DFT results

At the DFT (r2SCAN) level, the (100) surface plane of Ag5Se2S (Imm2, No. 44) (d_slab = 8.8 Å) shows a calculated band gap of 0.0 eV.
According to hybrid DFT (HSE06), the (11-20) surface plane of Hf2CSn (R3m, No. 160) (d_slab = 6.6 Å) has a calculated band gap of 0.0 eV.
According to hybrid DFT (HSE06), MnPd4CuNi3 (Fmm2) has a calculated band gap of 0.0 eV.
At the vdW-DF2 level, the (11-20) surface plane of Ta2MoCrN4 (P-6m2, No. 187) (d_slab = 7.1 Å) shows a calculated band gap of 0.0 eV.
At the DFT-LDA level, a (11-20) surface slab of HgGeS (thickness ≈ 9 Å) shows a calculated band gap of 0.4 eV.
According to LDA (VWN), Ba3Sr3ZrO8 (C2/m, No. 12) has a calculated band gap of 2.8 eV.
According to hybrid DFT (HSE06), the (10-10) surface plane of Sc2InN (P6_3/mmc, No. 194) (d_slab = 8.4 Å) has a calculated band gap of 0.0 eV.
According to hybrid DFT (HSE06), the (100) surface of Cs2MgSnTe4 (I-42m) (13.6 Å film) has a calculated band gap of 2.2 eV.
According to r2SCAN+D3(BJ), an isolated sheet of Ga6Te5Se (Cm, No. 8) (2 ML) has a calculated band gap of 1.6 eV.
At the hybrid DFT (HSE06) level, CaAlSi (I4_1md, No. 109) shows a calculated band gap of 0.0 eV. Experiment gives CaAlSi (phase not stated) a band gap of 0 eV (a metal, no gap).
According to HSE06@PBE, Cd6S5Se (Cm, No. 8) has a calculated band gap of 1.8 eV.
At the SCAN0 level, LiIn2Se3I (P1) shows a calculated band gap of 3.1 eV.
According to DFT (PBEsol), ZnSnGeO5 (C2/c, No. 15) has a calculated band gap of 1.8 eV.
According to HSEsol, the (010) surface plane of In2B2As3Sb (Cm, No. 8) (d_slab = 9.3 Å) has a calculated band gap of 0.7 eV.
According to hybrid DFT (HSE06), the (010) surface plane of ordered Si0.5Ge0.5 (P2_1/m, No. 11) (H-terminated 7.8 Å slab) has a calculated band gap of 1.8 eV. When Si0.5Ge0.5 (alloy, amorphous) is measured, the optical gap is 1.43 eV (film, hydrogenated a-Si,Ge:H, about 50 at.% Ge, magnetron sputtered, Tauc plot).
According to BEEF-vdW, the (100) surface plane of U2Ni2Sn (P4/mbm, No. 127) (d_slab = 10.0 Å) has a calculated band gap of 0.0 eV. When bulk U2Ni2Sn (P4/mbm) is measured, the band gap is 0 eV (a metal, no gap).
At the HISS+SOC level, the (100) surface of LaPtInGa2 (P4/nmm) (8.8 Å film) shows a calculated band gap of 0.0 eV.
At the hybrid DFT (HSE06) level, the (010) surface of FeSbSe (P21/c) (9.0 Å film) shows a calculated band gap of 0.2 eV.
According to OFR2, TiSnPtS6 (Cm) has a calculated band gap of 1.0 eV.
At the hybrid DFT (HSE06) level, the (110) surface of NpO2 (Fm-3m) (3.8 Å film) shows a calculated band gap of 2.3 eV. Experimentally, NpO2 (Fm-3m) has a band gap of 2.85 eV (film, 295 K, optical absorption).
At the DFT (PBEsol) level, the (001) surface plane of FeCu8 (I4/mmm, No. 139) (d_slab = 3.5 Å) (remark: not the ground state) shows a calculated band gap of 0.0 eV.
At the hybrid DFT (HSE06) level, K4Ba4Hg4Bi3Sb (P-43m, No. 215) (remark: doubtful: the k-points may have missed a band edge, or a crossing of bands) shows a calculated band gap of 1.2 eV.
According to rVV10+SOC, NdBr3 (Cmcm, No. 63) has a calculated band gap of 0.4 eV.
At the HISS+SOC level, the (100) surface of AgGaTe2 (P21/c) (7.6 Å film) shows a calculated band gap of 2.3 eV. In experiments on bulk AgGaTe2 (chalcopyrite, I-42d), the band gap is 1.32 eV (direct).